DFT-PBE run on CdHgSSe [P3m1] finished: K0 = 47 GPa
DFT (LDA) run on In2NSb [P3m1] (remark: doubtful) finished: ⟨vF⟩ = 3.566 10⁵ m/s
DFT-PBE run on Ir3Pt [Imm2] finished: calculated electronic band gap = 0.00 eV
vdW-DF2 run on LiPdGa2 [Fm-3m] finished: V/N = 17.2 Å³/atom [measured: volume 13.87 Å³/atom (diffraction)]
LDA (VWN) run on ScGaN2 [R-3m] finished: calculated direct gap Eg,dir = 2.808 eV
DFT-PBE run on BiNbTe5 [Pm] finished: E_f = 0.04 eV/atom
DFT-PBE run on Mn2STe [Cm] finished: net spin moment = 2.47 μ_B/atom
DFT-r2SCAN run on TiRu3Al6 [Amm2], under 10 GPa pressure finished: V/N = 13.4 Å³/atom
rigid-ion Morse (force field) run on cubic strontium titanate [Pm-3m], +0.75% strain applied along the [111] axis finished: V/N = 12.1 Å³/atom [measured: unstrained SrTiO3 (Pm-3m): volume 11.91 Å³/atom (diffraction)]
WC run on cadmium metagermanate (CdGeO3) [R-3c], under biaxial strain of +2% in the (0001) plane finished: hole effective mass mh* harmonically averaged over directions = 2.070 m_0
vdW-DF-cx run on Mo2SSe3, freestanding sheet (remark: doubtful) finished: electron affinity (EA) = 3.81 eV
HSE06@PBE run on InBN2 [R3m] finished: calculated electronic band gap = 1.90 eV